First-principles data

crystal & symmetry & case & method & result \\
\hline
Ru$_{3}$Ge & C2/m, no. 12 & - & LDA & total magnetic moment per atom 0.00 μ_B/atom \\
Fe$_{2}$ScTbSi$_{4}$ & P2$_{1}$/m, no. 11 & (211) face, no spin & r²SCAN & work function 4.34 eV \\
MoTiC$_{2}$ & P6$_{3}$/mmc, no. 194 & (20$\bar{2}$1) face & r²SCAN & specific surface energy 2.98 J/m2 \\
W$_{4}$Ti$_{3}$C$_{7}$ & P3m1, no. 156 & - & r²SCAN & incompressibility 337 GPa \\
TaHf$_{3}$Mg$_{5}$La$_{7}$O$_{24}$ & P1, no. 1 & ion: Mn2+ & a hybrid's calculation of manganese's light (HSE06 ΔSCF on r2SCAN+U's structure, scaled to measurement) & emission energy E$_{em}$ of Mn²⁺ 2.06 eV \\
Ga$_{24}$Au$_{9}$La$_{4}$ & C2/m, no. 12 & - & PBEsol & ΔH$_{f}$ -0.43 eV atom⁻¹ \\
Ti$_{2}$HfC$_{2}$ & R$\bar{3}$m, no. 166 & - & r²SCAN & shear elastic modulus 50 GPa; Young's modulus of elasticity 136 GPa \\
Al₄BiSb₃ & P4̄3m, cubic & (310) facet & r2SCAN+rVV10 & specific surface energy 0.81 J/m2 \\
TlMg3Zn8Te12 & P1 & - & HSEsol & theoretical band gap including spin-orbit coupling 0.79 eV; density ρ 5.39 g/cm^3; decomposition energy (negative if stable) 47 meV atom⁻¹ \\
Zr$_{3}$Sc$_{4}$RbN$_{8}$ & P2/m, no. 10 & - & r²SCAN & total magnetic moment per atom 0.00 μ_B/atom \\
SnCd$_{4}$Mg$_{10}$Te$_{16}$ & Pma2, no. 28 & - & HSE06 & theoretical bandgap 1.83 eV \\
CuAlF6 & R-3 & - & r²SCAN & incompressibility 57 GPa \\
Zr$_{5}$Cs$_{4}$O$_{12}$ & P$\bar{3}$m1, no. 164 & - & r2SCAN+rVV10 & ΔH$_{f}$ -3.15 eV atom⁻¹ \\
ordered Ga$_{0.5}$Al$_{0.5}$N & Pmc2$_{1}$, no. 26 & (120) face & r2SCAN+rVV10 & specific surface energy 2.39 J/m2 \\
Fe$_{4}$NaGe$_{2}$ & P4$_{2}$/mnm, no. 136 & - & r²SCAN & incompressibility 90 GPa \\
BeZnO$_{2}$ & Pmc2$_{1}$, no. 26 & (110) face & r²SCAN & ionization potential 6.21 eV \\
CuAlSi2P4 & Pmn21 & - & r²SCAN & volume 18.5 Å3/atom \\
CrVB$_{8}$ & Pmmm, no. 47 & (101) face, no spin & r²SCAN & specific surface energy 2.38 J/m2 \\
NdTa2O6F & Imma & - & r2SCAN+rVV10 & incompressibility 152 GPa \\
TlRh$_{2}$As$_{2}$ & I4/mmm, no. 139 & face: (0 0 1) & PBEsol & {001} Wulff area fraction 72 % \\
Ta$_{2}$Ti & P4$_{2}$/mnm, no. 136 & (001) face & r²SCAN & specific surface energy 2.45 J/m2 \\
Al$_{2}$AgNaF$_{8}$ & P2$_{1}$/m, no. 11 & - & r²SCAN & density ρ 3.88 g/cm^3; decomposition energy (negative if stable) 5 meV atom⁻¹; cohesive energy per atom 4.81 eV atom⁻¹ \\
Re$_{3}$LiN$_{6}$ & P6$_{3}$/mcm, no. 193 & - & r²SCAN & theoretical bandgap 0.00 eV \\
Be$_{2}$Pt$_{3}$Th & P6/mmm, no. 191 & - & PBEsol & volume 15.2 Å3/atom \\